Calculated properties

We ran DFT (r2SCAN) on NbOCl$_{3}$·H$_{2}$O [P2$_{1}$/m, No. 11] and found that its ΔE$_{f}$ is -1.62 eV per atom. When IrSbSe [Pca2$_{1}$, No. 29] is calculated with hybrid DFT (HSE06), the computed minimum direct band gap is 1.99 eV. We ran DFT (PBEsol) on K$_{2}$GeO$_{3}$ (potassium metagermanate) [Cmc2$_{1}$, No. 36] and found that its maximum longitudinal piezoelectric constant e$_{33}$ is 0.27 C/m², its largest d$_{33}$ over all crystal orientations is 5.2 pC/N, its maximum longitudinal piezoelectric voltage coefficient is 82.2 mV m/N, its maximum shear-mode piezoelectric charge coefficient is 7.5 pC/N, its hydrostatic piezoelectric coefficient d$_{h}$ is 0.7 pC/N and its largest squared coupling factor of the longitudinal thickness mode is 1.4 %. When ScPd$_{5}$H$_{2}$ (scandium palladium hydride) [Cmmm, No. 65] is calculated with DFT (r2SCAN), the computed electronic band gap is 0.00 eV. When PtGeSe [Pca2$_{1}$, No. 29] is calculated with DFT (r2SCAN), the DOS effective mass of electrons m$_{de}$ is 0.47 m0, the electron effective mass in the lightest direction is 0.15 m0, the effective electron mass m$_{n}$* in the direction of largest mass is 0.25 m0, the energy separation to the next conduction band at the CBM is 0.63 eV, the valence-band DOS effective mass is 1.01 m0 and the hole effective mass in the lightest direction is 0.25 m0. We ran DFT (r2SCAN) on RbPt$_{4}$Si$_{4}$ (rubidium platinum silicide) [I4/m, No. 87] and found that its atomic volume is 18.4 Å³ per atom. In the lab, Ba2ZnTeO6 (12-layer polytype, R-3m) shows a band gap of 3.52 eV (powder, UV-visible absorption). We ran an optimally tuned hybrid with spin-orbit coupling on Ba$_{2}$ZnTeO$_{6}$ [Fm$\bar{3}$m, No. 225] and found that its computed electronic band gap is 3.23 eV. When CeThRh$_{2}$Sb$_{2}$ (cerium thorium rhodium antimonide) [P$\bar{4}$m2, No. 115] is calculated with hybrid DFT (HSE06), the computed electronic band gap is 0.81 eV. When intermetallic LiCaAl [Pnma, No. 62] (wavelength: 350, thickness: 10) is calculated with DFT (PBEsol), the b* is 4, the chroma is 4, the solar-weighted absorptance of a planar surface is 39 %, the visible light transmittance of a film 10 nm thick is 21 %, the hyperbolic window width ΔE is 0.00 eV and the reflectance difference between polarizations at 350 nm is 13 points. When Na4SnW3O12 [Cc] is calculated with hybrid DFT (HSE06), the computed electronic band gap is 4.42 eV. We ran r²SCAN+rVV10, for the best-conducting or the mean polarisation on MgTe$_{3}$ (magnesium telluride) [Im$\bar{3}$m, No. 229] and found that its lowest plasmon energy (best-conducting or mean polarization) is 16.85 eV. When Y3Be2Si4 [P-62m] is calculated with r²SCAN, for the best-conducting or the mean polarisation (remark: above a zero of ε1 at 0.88 eV that is too damped to count), the lowest plasmon energy (best-conducting or mean polarization) is 15.99 eV.